First-principles data

tetragonal Zr₂WIn (space group #123)
functional: HSE06
B_0: 132 GPa

trigonal Sn₂SSe₂Te (space group #156)
functional: rev-vdW-DF2
B_0: 35 GPa

Mn3Co (space group Pm-3m)
functional: PBEsol
remark: doubtful
B_0: 310 GPa

Cs2PbZn2Se3S (space group Cm)
functional: PBEsol
B_0: 27 GPa

rhombohedral HgInPSe (space group #160)
functional: PBEsol
B_0: 58 GPa

monoclinic Al₂SeSTe (space group #9)
functional: SevenNet-l3i5 (machine-learned potential)
B_0: 25 GPa

Ga2AlP2As (space group Cm)
functional: PET-OMAD-S (machine-learned potential)
B_0: 74 GPa

orthorhombic Ga₃GeSe₂ (space group #71)
functional: PBEsol
B_0: 67 GPa

trigonal BaScMg₂In₂ (space group #164)
functional: PET-OMat-S (machine-learned potential)
B_0: 33 GPa

tetragonal LiZn₂InSe₄ (space group #121)
functional: PBEsol
B_0: 48 GPa

orthorhombic Ba₂Bi₂O₇ (space group #74)
functional: SevenNet-l3i5 (machine-learned potential)
B_0: 87 GPa

rhombohedral CsKLiP (space group #160)
functional: PET-OMat-S (machine-learned potential)
B_0: 7 GPa

orthorhombic Hg₄SSeTe₂ (space group #38)
functional: PBEsol
B_0: 48 GPa

orthorhombic Sc₃SiTe₂ (space group #71)
functional: PET-OMAD-S (machine-learned potential)
B_0: 71 GPa

orthorhombic PtRh₂Zn (space group #65)
functional: PBEsol
B_0: 246 GPa

GaAl5N5As (space group R3)
functional: PBEsol
B_0: 159 GPa

Ta2Hf2Ru (space group I4/mmm)
functional: PBEsol
B_0: 157 GPa

cubic CsLiSO₄ (cesium lithium sulfate) (space group #216)
functional: PBEsol
B_0: 41 GPa

orthorhombic Sc₂GaP (space group #63)
functional: HSE06
B_0: 89 GPa

monoclinic Na₂SnZrSe₃S (space group #6)
functional: SevenNet-l3i5 (machine-learned potential)
B_0: 34 GPa

tetragonal Na₂CdTiO₄ (space group #82)
functional: PBEsol
B_0: 65 GPa

orthorhombic CdSn₂O₅ (space group #63)
functional: SevenNet-l3i5 (machine-learned potential)
B_0: 130 GPa

CaPtCu4 (space group P-6m2)
functional: PET-OMAD-S (machine-learned potential)
B_0: 114 GPa

tetragonal InBSb₂ (space group #115)
functional: PBEsol
B_0: 63 GPa

rock-salt InN (space group Fm-3m)
functional: PBEsol
B_0: 179 GPa
measured: bulk modulus 170 GPa (rocksalt)

orthorhombic NbMo₂ (space group #69)
functional: PET-OMAD-S (machine-learned potential)
B_0: 222 GPa

ZrTi3Mo6Cr2 (space group R3m)
functional: MACE-MPA-0 (machine-learned potential)
B_0: 180 GPa

YAg (space group P63/mmc)
functional: r2SCAN
B_0: 61 GPa
measured: YAg (Pm-3m): bulk modulus 70.1 GPa (single crystal, from measured single-crystal elastic constants)

orthorhombic ZrTiTa₂Mo₆ (space group #38)
functional: MACE-MPA-0 (machine-learned potential)
B_0: 223 GPa

orthorhombic CaPtGe (space group #44)
functional: SevenNet-0 (machine-learned potential)
B_0: 76 GPa

BaLaAl2O6 (space group Fm-3m)
functional: PBEsol
B_0: 176 GPa

tetragonal LuZnAsO (space group #129)
functional: PBEsol
B_0: 86 GPa